First-principles data

Within PBE, AlFeLu2O6 (No. 87) (remark: not the ground state) is found to have a largest spin moment on one atom of 3.908 μB. cadmium thiogallate (No. 227) (at the lattice parameters of CdAl2S4) was studied in PBEsol, where its mean electron effective mass equals 0.50 electron masses. In the lab, unstrained CdGa2S4 (I-4) shows an electron mass of 0.19 m_e (single crystal, in the basal plane, 10 K, analysis of measured exciton spectra).